Simulation summary

| formula | space group | system | method | remark | result | observed |
|---|---|---|---|---|---|---|
| cubic perovskite lead hafnate | - | at 3 GPa | GGA-PBEsol | - | V/N 14 Å³ per atom | PbHfO3 (Pbam) at ambient pressure: volume 13.97 Å³/atom (diffraction) |
| CdSnO₃ (cadmium metastannate) | C2/m | - | GGA-PBE | - | V/N 14 Å³ per atom | - |
| CdZnSeTe | P3m1 | +1% biaxial strain in the (0001) plane | PET-OMat-S (machine-learned potential) | - | frequency of the lowest Γ-point optical mode (negative values denote imaginary frequencies) 35.86 1/cm | - |
| In₅P₂As₃ | R3m | -1.5% biaxial strain in the (11-20) plane | GFN1-xTB (tight binding) | - | energy difference ΔE with respect to the unstrained lattice 3.165 meV atom⁻¹; ⟨σ∥⟩ (tension positive) -1.222 GPa | - |
| CuSnO₂ (copper tin oxide) | P4/nmm | - | rev-vdW-DF2 | - | formation energy from the elements -1.0 eV per atom | - |
| AuCrO₂ (gold chromium oxide) | C2/m | - | LDA | doubtful: it includes the strain energy of another functional's geometry | formation energy from the elements -1.5 eV per atom | - |
| In₂SbAs | P-4m2 | - | LDA | - | V/N 31 Å³ per atom | - |
| In2Ga2AsSb3 | R3m | - | revPBE | - | formation energy from the elements -0.2 eV per atom | - |
| Na-Pb compound NaPb | R-3m | - | PET-MAD-S 1.6 (machine-learned potential) | - | relative total energy (P4/mmm phase taken as zero) 50.64 meV atom⁻¹ | - |
| Ta₅V₂C₆Si | R3m | +2% biaxial strain in the (0001) plane | GGA-PBEsol | - | V/N 11 Å³ per atom | - |
| Ga₂AlNP₂ | Imm2 | at 20 GPa | SevenNet-0 (machine-learned potential) | without LO-TO splitting | highest phonon wavenumber at q = 0 (without LO–TO splitting) 594 1/cm | - |
| Co-Pt-Al compound CoPt₃Al₆ | P3m1 | - | LDA | - | electronic DOS in a window of about ±0.2 eV centered on the Fermi energy 0.310 states/eV per atom | - |
| PbHfS₃ (lead hafnium sulfide) | Pnma | - | SevenNet-l3i5 (machine-learned potential) | - | V/N 25 Å³ per atom | volume 23.40 Å³/atom (diffraction) |
| Mg₆N₂PSb | P4/mmm | - | PET-OMat-S (machine-learned potential) | - | elastic stiffness c44 66.09 GPa | - |
| AuCu4In3 | P-6m2 | at 5 GPa | GGA-PBEsol | - | V/N 16 Å³ per atom | - |
| layered LCO | - | -1% biaxial strain in the (11-20) plane | GLLB-SC | doubtful | direction-averaged hole mass mh (harmonic mean) 4.152 m_0 | - |
| Hg₂Mg₂S₃Se | P3m1 | - | GGA-PBE | - | me* 0.09 m_0 | - |
| In4AlSb5 | Imm2 | +2.25% shear strain between [100] and [001] | PET-OMAD-S (machine-learned potential) | - | energy difference ΔE with respect to the unstrained lattice 1.496 meV atom⁻¹; τ 0.634 GPa | - |
| LiLu2Pt | Fm-3m | +0.8% uniaxial strain along [001] | SevenNet-l3i5 (machine-learned potential) | - | V/N 20 Å³ per atom | - |
| TiMoGe2 | P-6m2 | +2.4% biaxial strain in the (0001) plane | LDA | - | V/N 15 Å³ per atom | - |
| CuAlTe2 | - | sheet, +1.5% uniaxial strain in its plane, at right angles to a shortest lattice vector | optB88-vdW | - | E_vac − E_CBM 3.8 eV | - |
| Mg₃ZnO₄ (magnesium zinc oxide) | Pmmm | +3.38% shear strain between [001] and [100] | rigid-ion Morse (force field) | - | energy difference ΔE with respect to the unstrained lattice 3.227 meV atom⁻¹; τ 3.265 GPa | - |
| InS (indium monosulfide) | - | nanosheet | LDA | - | direction-averaged hole mass mh (harmonic mean) 0.537 m_0 | - |
| Cd₃ZnS₃Se | R3m | +1.6% biaxial strain in the (10-10) plane | Stillinger-Weber (force field) | - | V/N 25 Å³ per atom | - |